Simulation summary

With PET-OMAD-S (machine-learned potential), we obtain for Sc2AlGaN4 (P3m1, #156) (SL with (m, n) = (3, 3)) a volume of 12.5 Å³ per atom.
Calculations on GaAlSe3 (Cc, #9) with DFT (PBE) yield a volume of 26.2 Å³ per atom.
When NiSe (P63/mmc) is measured, the volume is 15.51 Å³/atom (diffraction). With RPBE, we obtain for hexagonal nickel selenide (P63/mmc, #194) a volume of 16.1 Å³ per atom.
In experiments on SrTiO3 (Pm-3m), the volume is 11.91 Å³/atom (diffraction). With PET-OMat-S (machine-learned potential), we obtain for cubic SrTiO3 (Pm-3m) a volume of 12.3 Å³ per atom.
Calculations on LiSbS2 (P4/mmm, #123) with r2SCAN meta-GGA yield a volume of 19.8 Å³ per atom.
Calculations on ordered Zn0.5Cd0.5Te (P3m1, #156) (SL with (m, n) = (1, 1)) with DFT (PBE) yield a volume of 32.8 Å³ per atom.
Calculations on Cu2InGaO4 (P-6m2, #187) (SL with (m, n) = (2, 2)) with MACE-MPA-0 (machine-learned potential) yield a volume of 13.0 Å³ per atom.
With MACE-MPA-0 (machine-learned potential), we obtain for AlGaN2 (Pmm2) (3 + 3 superlattice) a volume of 11.2 Å³ per atom.
With MACE-MPA-0 (machine-learned potential), we obtain for Bi2AlRuO6 (R3) (1 + 1 superlattice) a volume of 12.2 Å³ per atom.
With PBE+D3(BJ), we obtain for CsRbSn2Br6 (P4/mmm) (1 + 1 superlattice) a volume of 38.7 Å³ per atom.
Calculations on ZrTaMo (Cmmm, #65) (SL with (m, n) = (1, 1)) with EAM (force field) yield a volume of 18.3 Å³ per atom.
With r2SCAN meta-GGA, we obtain for YScAlInN4 (Pm, #6) (SL with (m, n) = (2, 2)) a volume of 12.3 Å³ per atom.
With PET-OMAD-S+D3(BJ) (machine-learned potential), we obtain for WMoSe2S2 (P3m1, #156) (SL with (m, n) = (4, 4)) a volume of 17.5 Å³ per atom.
Calculations on HfZrTi2O8 (P2) (1 + 1 superlattice) with DFT (PBEsol) yield a volume of 11.2 Å³ per atom.
With PET-OMat-S (machine-learned potential), we obtain for Ga2AlInN2As2 (P3m1, #156) (SL with (m, n) = (1, 1)) a volume of 18.3 Å³ per atom.
Calculations on InAlO3 (Cm, #8) with DFT (PBEsol) yield a volume of 11.4 Å³ per atom.
Experimentally, MgCuSn (F-43m) has a volume of 20.09 Å³/atom (diffraction). Calculations on MgCuSn (F-43m) with r2SCAN meta-GGA yield a volume of 19.6 Å³ per atom.
With SevenNet-l3i5 (machine-learned potential), we obtain for TaWMo2As4 (Pmm2, #25) a volume of 16.8 Å³ per atom.
With DFT (PBE), we obtain for Ta2Mo (Fmmm) a volume of 17.4 Å³ per atom.
Calculations on Y3GaC (Pm-3m, #221) with DFT (PBEsol) yield a volume of 22.2 Å³ per atom.
With SevenNet-0 (machine-learned potential), we obtain for HfTiTaNbN4 (P2/m, #10) (SL with (m, n) = (1, 1)) a volume of 10.8 Å³ per atom.
In the lab, MgCuSb (F-43m) shows a volume of 19.55 Å³/atom (diffraction). With r2SCAN meta-GGA, we obtain for half-Heusler MgCuSb a volume of 19.7 Å³ per atom.
Calculations on Al3Sn (I4/mmm, #139) with r2SCAN meta-GGA yield a volume of 18.7 Å³ per atom.
With DFT (PBEsol), we obtain for SrCaH4 (P4/mmm) (1 + 1 superlattice) a volume of 14.5 Å³ per atom.